{"formula": "monoclinic Li2ZrO3", "sg": "C2/c", "case": "+3% biaxial strain in the (001) plane", "xc": "MACE-MPA-0+D3(BJ) (machine-learned potential)", "energy relative to the unstrained cell [meV/atom]": 12.39, "mean in-plane stress, positive in tension [GPa]": 6.216}
{"formula": "W3MoCrN5 (tungsten molybdenum chromium nitride)", "sg": "P3m1, no. 156", "xc": "DFT-PBEsol", "remark": "doubtful", "largest spin moment on one atom [μB]": 0.552}
{"formula": "Mg2Zn2SSe3", "sg": "P3m1", "case": "+0.5% biaxial strain in the (0001) plane", "xc": "PET-MAD-S 1.6 (machine-learned potential)", "volume [Å³/atom]": 23.8}
{"formula": "silicon nitride", "sg": "I-43d, no. 220", "case": "using the Ge3N4 cell parameters", "xc": "DFT (LDA)", "calculated band gap [eV]": 3.46, "lab value": "unstrained Si3N4 (cubic spinel, Fd-3m): band gap = 4.8 eV (powder, soft X-ray absorption and emission spectroscopy)"}
{"formula": "Au4In7Sb", "sg": "Amm2", "case": "at 3 GPa", "xc": "rVV10", "density of states within about 0.4 eV of the Fermi level [states/eV per atom]": 0.314}
{"formula": "LiAu7O4 (lithium gold oxide)", "sg": "C2/m, no. 12", "xc": "PBE0@PBE", "calculated band gap [eV]": 2.06}
{"formula": "CrNiFe4O8 (chromium nickel iron oxide)", "sg": "Imm2, no. 44", "xc": "PBE+U", "volume [Å³/atom]": 11.2}
{"formula": "ScVSi2 (scandium vanadium silicide)", "sg": "Pmn2_1, no. 31", "case": "(001) plane strained biaxially by +2%, remaining dimensions unchanged", "xc": "PET-MAD-S 1.6 (machine-learned potential)", "energy relative to the unstrained cell [meV/atom]": 11.66, "mean in-plane stress, positive in tension [GPa]": 5.838}
{"formula": "ZrTa2C3 (zirconium tantalum carbide)", "sg": "P-3m1, no. 164", "case": "ε_biax = +3.6% in the (0001) plane", "xc": "PET-OMat-S (machine-learned potential)", "energy relative to the unstrained cell [meV/atom]": 48.10, "mean in-plane stress, positive in tension [GPa]": 17.47}
{"formula": "Nb-Rh compound NbRh", "sg": "Pmma, no. 51", "case": "+2% axial strain in the [010] direction", "xc": "DFT-r2SCAN", "longest distance from Nb to its first shell of neighbours [Å]": 2.991, "mean transverse strain [%]": -0.618}
{"formula": "Li2Zn3Te4 (lithium zinc telluride)", "sg": "P-43m, no. 215", "case": "ε_biax = +1.6% in the (111) plane", "xc": "PBE0@PBE", "calculated smallest direct gap [eV]": 2.789}
{"formula": "Mg2ScAl3O8 (magnesium scandium aluminum oxide)", "sg": "R-3m, no. 166", "xc": "rigid-ion Morse (force field)", "lowest optical phonon at the zone centre (negative if imaginary) [cm⁻¹]": 191.0}
{"formula": "Hf2ZrVO8 (hafnium zirconium vanadium oxide)", "sg": "Cmmm, no. 65", "case": "ε_biax = -2.4% in the (001) plane", "xc": "DFT-r2SCAN", "remark": "doubtful", "energy relative to the unstrained cell [meV/atom]": 17.12}
{"formula": "chromium tantalate", "sg": "Pmn2_1, no. 31", "case": "ferromagnetic order", "xc": "DFT-r2SCAN", "largest spin moment on one atom [μB]": 2.342}
{"formula": "IrIn6Si2O8", "sg": "Fm-3m", "xc": "SCAN", "remark": "doubtful", "density of states within about 0.4 eV of the Fermi level [states/eV per atom]": 0.141}
{"formula": "Cu6InAuS4 (copper indium gold sulfide)", "sg": "R-3, no. 148", "case": "ε_biax = -1.5% in the (10-10) plane", "xc": "DFT-PBEsol", "remark": "doubtful: the cells may differ in a second way, such as a distortion that only some of them made, so their differences needn't come from the stated change", "volume [Å³/atom]": 15.8}
{"formula": "Pd-Ni compound PdNi", "sg": "R-3m, no. 166", "xc": "DFT-PBEsol", "density of states at the Fermi level [states/eV per atom]": 1.748, "mean Fermi velocity [10⁵ m/s]": 2.794, "spin polarisation near the Fermi level [%]": -83.21, "largest spin moment on one atom [μB]": 0.828}
{"formula": "tin monoselenide", "sg": "P4_2/mmc, no. 131", "xc": "DFT-PBEsol", "volume [Å³/atom]": 29.2, "lab value": "SnSe (Fm-3m): volume = 27.27 Å³/atom (diffraction)"}
{"formula": "IrNiSi4 (iridium nickel silicide)", "sg": "P4/mmm, no. 123", "xc": "DFT (LDA)", "formation energy [eV/atom]": -0.53}
{"formula": "NaLaZr2O6 (sodium lanthanum zirconium oxide)", "sg": "P4/mmm, no. 123", "xc": "WC", "calculated band gap [eV]": 3.13}
{"formula": "Ag-Cu-In-Sn compound Ag4CuInSn2", "sg": "Pm, no. 6", "case": "ε_biax = -3% in the (010) plane", "xc": "DFT-PBE", "volume [Å³/atom]": 19.7}
{"formula": "SnHfSi2O8", "sg": "Cmmm, no. 65", "xc": "DFT-r2SCAN", "remark": "doubtful: it includes the strain energy of another functional's geometry", "energy relative to the Immm order [meV/atom]": 0.717}
{"formula": "MoSeTe", "sg": "Pmmn, no. 59", "xc": "DFT-r2SCAN", "calculated band gap [eV]": 0.88}
{"formula": "Hf3ZrN4 (hafnium zirconium nitride)", "sg": "Cmmm, no. 65", "case": "using the Hf3TiN4 cell parameters", "xc": "DFT-PBEsol", "elastic Debye temperature [K]": 564.1}